We ran r2SCAN+DMFT at 600 K, paramagnetic on BaLaV2O6 (P4/mmm) (double counting: following, bands: r2scan, kelvin: 600) and found that its DMFT-calculated electronic gap of the paramagnet is 0.0 eV and its maximum instantaneous local moment along a single axis (DMFT) is 1.76 μB.
When ScPtGa (Pnma) is calculated with r²SCAN, the cell volume per atom is 17.3 A^3/atom.
We ran r2SCAN+U on MnHfN2 (P3m1) and found that its calculated density is 8.68 g cm⁻³ and its ΔE vs. competing phases is -54 meV per atom.
Experimentally, HfO2 (P21/c) has a shear modulus of 109.2 GPa (powder, sonic resonance at room temperature). Experimentally, HfO2 (monoclinic, P21/c) has a Young's modulus of 246 GPa (ceramic, 298 K). When orthorhombic-I hafnium dioxide is calculated with r²SCAN, the shear modulus is 124 GPa and the Young's modulus E is 317 GPa.
When HfTe2Se3 (Cmcm) is calculated with r2SCAN+rVV10, the calculated density is 6.33 g cm⁻³, the ΔE vs. competing phases is 61 meV per atom, the cohesive energy E_c is 4.02 eV per atom and the density of states at the Fermi level is 0.07 per eV per atom.
We ran r²SCAN on Ti7Ge (C2/m) and found that its cell volume per atom is 16.9 A^3/atom.
We ran r²SCAN on ScSi3N5 (P21/m) and found that its cell volume per atom is 11.7 A^3/atom.
We ran r²SCAN on NaV2O4 (Pnma) and found that its compression modulus is 168 GPa.
When InGaSe2 (R3m) (light: sun, lifetime: 1, gap: HSE06, bands: semilocal) is calculated with HSE06, with r2SCAN's spin-orbit correction, the theoretical band-gap energy (E_g) in the PV cell is 1.24 eV.
We ran G₀W₀@r2SCAN on B6C2F12 (R-3) and found that its theoretical smallest direct gap from G0W0 with spin-orbit coupling is 11.14 eV and its lowest direct bandgap relative to the fundamental bandgap (one-shot GW with spin-orbit interaction) is 0.04 eV.
We ran r²SCAN on ZrNb3Mn8 (Cm) and found that its shear modulus is 96 GPa and its Young's modulus E is 218 GPa.
We ran r²SCAN on Mg3SeO6 (R-3) and found that its shear modulus is 89 GPa and its Young's modulus E is 222 GPa.
When C10N2SeF6 (P21) is calculated with HSE06, the theoretical bandgap is 2.61 eV.
We ran r²SCAN on Y2NiSi2 (C2/m) and found that its formation energy is -0.86 eV per atom.
When VSi2N4 (P63/mmc) (double counting: following, bands: pbesol, kelvin: 600) is calculated with PBEsol+DMFT at 600 K, paramagnetic, the DMFT-calculated electronic gap of the paramagnet is 0.0 eV, the mass renormalisation factor within DMFT is 1.90, the Sommerfeld coefficient γ per formula unit from DMFT is 15.1 mJ/(mol K²), the largest screened local moment along one axis from paramagnetic DMFT is 0.50 μB and the maximum instantaneous local moment along a single axis (DMFT) is 1.68 μB.
We ran r²SCAN on Ni2Pd5Te (C2/m) (remark: the magnetic order is undecided) and found that its total magnetic moment per atom is 0.00 μB/atom.
We ran r2SCAN+rVV10 on BiTa2S7 (P21/m) and found that its cell volume per atom is 21.1 A^3/atom.
We ran diffusion Monte Carlo on cohesion (with LDA's fixed nodes) on B2PS (P-3m1) and found that its DMC atomization energy per atom is 5.04 eV per atom.
We ran r2SCAN+rVV10 on FeAlSb (P3m1) (remark: the magnetic order is undecided) and found that its maximum magnetic moment on an individual atom is 2.72 μB, its saturation magnetisation μ_0M_s is 0.44 T, its spin polarization ratio at the Fermi energy (absolute value) is 39 % and its FM stabilisation energy against the most favourable competing order is 0.0 meV per magnetic atom.
We ran r²SCAN on Ca3SiSe5 (C2) and found that its calculated density is 3.58 g cm⁻³, its ΔE vs. competing phases is 95 meV per atom and its cohesive energy E_c is 4.25 eV per atom.
We ran r2SCAN+rVV10 on Ta2SiO7 (P21) and found that its calculated density is 6.79 g cm⁻³, its ΔE vs. competing phases is 74 meV per atom and its cohesive energy E_c is 7.18 eV per atom.
When a (20-1)-oriented surface of Y3FeNi (C2/m) (spin polarization neglected) is calculated with LDA, the surface energy σ is 1.10 J/m².
When NiPdSi (Pnma) is calculated with r²SCAN, the formation energy is -0.63 eV per atom.
We ran HSE06 on BaTcO3 (P63/mmc) and found that its formation energy is -2.25 eV per atom.
We ran r²SCAN on Ti2Zn3Ge (Cmcm) and found that its theoretical bandgap is 0.00 eV.
When Ag2CuPO4 (Cc) is calculated with r2SCAN+rVV10, the theoretical minimum direct band gap is 1.00 eV.
When a (131)-oriented surface of Co3B (tricobalt boride) (Cmcm) is calculated with r²SCAN, the electron work function is 4.74 eV.
When Zr2Nb6Mn9Be2 (P-6m2) is calculated with r²SCAN, the total magnetic moment per atom is 0.15 μB/atom.
We ran r2SCAN+rVV10 on Cu2AsF (P4122) and found that its theoretical minimum direct band gap is 1.33 eV.
We ran PBEsol on V7Tc7Ni3Al4B14 (Amm2) and found that its total magnetic moment per atom is 0.00 μB/atom.
When Cu3VO6 (P-1) is calculated with r²SCAN, the total magnetic moment per atom is 0.15 μB/atom.
When LiBC7 (Pnma) is calculated with BEEF-vdW, the cell volume per atom is 9.3 A^3/atom.